Calculated properties

We ran TM on SrCaSn [P31m] and found that its calculated energy of the lowest unoccupied state relative to the highest occupied state is 0.022 eV.
When Pt on the Au site in ZrAu [P4/mmm, No. 123] (1 in 16) is calculated with HSE06, the density of states N(E) averaged over approximately E_F ± 0.4 eV is 0.854 states/eV per atom.
When BaRuAs [P4/nmm, No. 129] is calculated with HISS, the density of states N(E) averaged over approximately E_F ± 0.4 eV is 0.452 states/eV per atom.
When Sr2MnTeO6 [I4/m, No. 87] is calculated with HSE06 (remark: not the ground state), the net spin moment is 0.50 μB/atom.
We ran PET-OMAD-S (machine-learned potential) on a neutral vacant Pt site (site 3 of 5) in NbMoPt14 [P4/mmm, No. 123] (32-atom cell, from the pure elements) and found that its energy of formation is 1.96 eV.
We ran PBEsol on Ba3LaSn2O9 [P-3m1] and found that its density of states N(E) averaged over approximately E_F ± 0.4 eV is 0.661 states/eV per atom.
We ran r2SCAN on the (100) face of RbBaBr3 [Pmmn, No. 59] (7.3 Å film) and found that its conduction band minimum below the vacuum level is 1.16 eV.
When Y on the Ba site (site 2 of 2) in Ba3FeSn2O9 [P-3m1, No. 164] (1 in 9) is calculated with r²SCAN+rVV10, the density of states N(E) averaged over approximately E_F ± 0.4 eV is 0.056 states/eV per atom, the DOS spin polarization near E_F is 96.21 %, the net spin magnetization integrated over the cell is 13 μB and the largest on-site spin moment is 3.897 μB.
When Zr4Ga2Se3S5 [Cm, No. 8] is calculated with PBEsol, the heat of formation is -1.27 eV/atom.
When Cl on the O site (site 3 of 3) in CaNb3O6 [Immm, No. 71] (1 in 24) is calculated with mBEEF (remark: doubtful: it includes the strain energy of another functional's geometry), the energy of substitution is 4.58 eV.
When the (100) face of GaAl4P2As3 [I-4m2, No. 119] (5.9 Å film) is calculated with r2SCAN, the surface energy σ is 0.96 J/m2.
When RuTlTeO6 [P312, No. 149] is calculated with PBEsol+DMFT, the largest screened d-shell local moment in the paramagnetic phase is 0.896 μB and the highest instantaneous on-site magnetic moment of the d electrons is 1.668 μB.
We ran PET-OMat-S (machine-learned potential) on Ta8Nb3 [C2/m] and found that its heat of formation is 0.00 eV/atom.
We ran SevenNet-0 (machine-learned potential) on Ru on the Ir site (4-fold site) in Mg2MnIr5B2 [P4/mbm, No. 127] (1 in 20) (remark: not the ground state) and found that its energy of substitution is 0.05 eV.
When HfZrTa2Sn2 [Fmm2] is calculated with PET-OMat-S (machine-learned potential), the C44 is 29.23 GPa, the Poisson's ratio (Hill) is 0.355, the v_L (polycrystal) is 4.041 km s⁻¹, the transverse wave speed c_T in a polycrystalline solid is 1.916 km s⁻¹ and the Debye temperature from elastic constants is 231.9 K.
When NbZnGa [P4/nmm] is calculated with PBEsol, the C33 is 282.6 GPa, the C44 is 60.58 GPa, the Poisson's ratio (Hill) is 0.285, the v_L (polycrystal) is 5.511 km s⁻¹, the transverse wave speed c_T in a polycrystalline solid is 3.023 km s⁻¹ and the Debye temperature from elastic constants is 404.5 K.
We ran v2-sregTM on MnFeB8 [P2/m] and found that its density of states N(E) averaged over approximately E_F ± 0.4 eV is 0.222 states/eV per atom, its DOS spin polarization near E_F is -9.07 % and its largest on-site spin moment is 0.570 μB.
We ran rVV10 on an ultrathin sheet of KSnFI2 [P2_1/m, No. 11] (2 layers) and found that its hole effective mass (harmonic mean over directions) is 0.802 m_e.
When the (100) surface of FrCuO [Cmcm] (12.2 Å film) is calculated with HISS+SOC, the ionisation energy is 3.32 eV.
We ran PBEsol on the neutral Ca self-interstitial in Ca8BiSb5 [I-4, No. 82] (28-atom cell, from the pure elements) and found that its energy of formation is 0.44 eV.
We ran PET-OMAD-S (machine-learned potential) on Ba2Se3 [P-1, No. 2] and found that its volume is 33.2 Å³ per atom.
We ran r2SCAN on the (100) face of RuPtNi2 [I-4m2, No. 119] (7.3 Å film) and found that its surface energy σ is 2.63 J/m2.
We ran BLYP on Pb on the Ge site (site 3 of 7) in Sn7Ge7Si2 [P3m1, No. 156] (1 in 21) and found that its calculated energy of the lowest unoccupied state relative to the highest occupied state is 0.000 eV.
When an ultrathin sheet of SnGeSe4 [P2_1/m, No. 11] (1 layer) is calculated with HSE06+D3, the cleavage energy E_cl is 0.22 J/m2.
When the (110) face of HfZr3Pd2 [P4mm, No. 99] (7.0 Å film) is calculated with r2SCAN, the E_vac − E_F is 3.77 eV.
We ran HSE03 on Mn (manganese) [Fm-3m, No. 225] and found that its density of states N(E) averaged over approximately E_F ± 0.4 eV is 0.783 states/eV per atom.
When Li3Ba2NbN4 [C2/c, No. 15] is calculated with LAK (remark: doubtful), the m_e* is 1.04 m_e.
We ran PBEsol on a neutral Pd vacancy (site 2 of 5) in HfPd14Al [P4/mmm] (32-atom cell) and found that its density of states N(E) averaged over approximately E_F ± 0.4 eV is 1.009 states/eV per atom.
When Cd on the Ag site in Pd6AgSb [P4/mmm, No. 123] (1 in 4) is calculated with r2SCAN, the lattice constant a is 5.610 Å, the lattice constant c is 4.033 Å, the mean distance between the dopant and its 12 nearest neighbours is 2.828 Å and the relative variation of the volume per atom is 0.341 %.
We ran EAM (force field) on FePt4Pd [P4/mmm, No. 123] and found that its C44 is 85.61 GPa, its Poisson's ratio (Hill) is 0.381, its v_L (polycrystal) is 4.278 km s⁻¹, its transverse wave speed c_T in a polycrystalline solid is 1.876 km s⁻¹ and its Debye temperature from elastic constants is 260.6 K.
We ran PBEsol+D3 on K3Ag2AuAs2 [C2/m] and found that its m_e* is 0.17 m_e.
Experimentally, AlSb (F-43m) has an ionisation energy of 5.22 eV ((110) face). We ran SOGGA on the (110) surface of AlSb [P42/mnm] (13.3 Å film) and found that its ionisation energy is 4.86 eV.